Computed values

Ni1 O9 P3 Rb1 (P-6c2, hexagonal) was studied in DFT-r2SCAN, where its max. atomic spin moment m_s equals 1.770 μB.

Within r2SCAN+rVV10, rhombohedral CrBr₃ (-1% (0001) biaxial strain) is found to have a max. atomic spin moment m_s of 3.036 μB. As measured, unstrained CrBr3 (rhombohedral layered, R-3) has an ordered moment of 2.74 μB (for Cr, 6 K, neutron powder diffraction).

O9 Ru2 Sr3 V1 (P6₃/mmc, hexagonal) was studied in DFT-r2SCAN, where its max. atomic spin moment m_s equals 0.000 μB.

Within DFT-r2SCAN, Cu1 O6 Sb2 V1 (P2₁/c, monoclinic) is found to have a max. atomic spin moment m_s of 0.000 μB.

CuMnO2F2 (P21/c) was studied in PBE+U, where its max. atomic spin moment m_s equals 3.420 μB.

Li2 Nb1 O6 Os1 (R3, rhombohedral) (-2.4% (0001) biaxial strain) was studied in DFT-r2SCAN, where its max. atomic spin moment m_s equals 2.075 μB.

Within DFT-PBE, β-LiVAsO₅ (uniaxially strained by -0.75% along [100]) is found to have a max. atomic spin moment m_s of 0.957 μB, a strain energy of 0.182 meV per atom and a uniaxial stress (+ tensile, − compressive) of -0.397 GPa.

Fe3 Ga1 O6 (R3, rhombohedral) (-1% (0001) biaxial strain) was studied in mBJ, where its max. atomic spin moment m_s equals 4.082 μB.